DFT results

CoFeNi (P3m1, no. 156) | PBE | atomic volume: 11.3 Å³ per atom
FeTi (Pm-3m, no. 221) | PBE | atomic volume: 12.9 Å³ per atom [experiment: volume 13.18 Å³/atom (diffraction)]
Co2Fe3Ti (Cmmm, no. 65), -3% equibiaxial strain in (010) | PET-OMat-S (machine-learned potential) | atomic volume: 11.6 Å³ per atom
Mn3FeNi12 (P4/mmm), +1.5% biaxial strain in the (001) plane | MEAM (force field) | atomic volume: 11.4 Å³ per atom
AgMgN (Pnma, no. 62), [100] axis strained uniaxially by -1.6% | PBEsol | atomic volume: 12.9 Å³ per atom
hexagonal Ni2In (P63/mmc) | PBE | atomic volume: 14.2 Å³ per atom [experiment: volume 13.56 Å³/atom (diffraction)]
GeHgSb2Te5 (P3m1, no. 156) | LDA | atomic volume: 28.9 Å³ per atom
As4Mo2TaW (P-6m2, no. 187) | PBEsol | atomic volume: 20.2 Å³ per atom
C11b AlCr2 | SevenNet-l3i5 (machine-learned potential) | atomic volume: 12.6 Å³ per atom
Mo2S3Se (P3m1, no. 156) | PBE+D3(BJ) | atomic volume: 17.8 Å³ per atom
M'-type O4TaY, relaxed from P2/c | PBEsol | atomic volume: 12.1 Å³ per atom [experiment: volume 12.21 Å³/atom (diffraction)]
L12 CdPt3 | r2SCAN | atomic volume: 16.2 Å³ per atom
O2V (Pmc2_1, no. 26) | PBE (remark: not the ground state; doubtful: the cell's symmetry or starting geometry may have kept it from a lower structure) | atomic volume: 11.0 Å³ per atom [experiment: O2V (P21/c): volume 9.79 Å³/atom (diffraction)]
O3Sc2 (R3m, no. 160) | CHGNet 0.3.0 (machine-learned potential) | atomic volume: 12.5 Å³ per atom [experiment: O3Sc2 (Ia-3): volume 11.96 Å³/atom (diffraction)]
BiNaO6Ti2 (P4mm, no. 99), at a pressure of 4 GPa | SevenNet-0+D3(BJ) (machine-learned potential) | atomic volume: 11.8 Å³ per atom
Mo2NbTaW2 (Amm2, no. 38), -1.6% equibiaxial strain in (100) | MACE-MPA-0 (machine-learned potential) | atomic volume: 16.3 Å³ per atom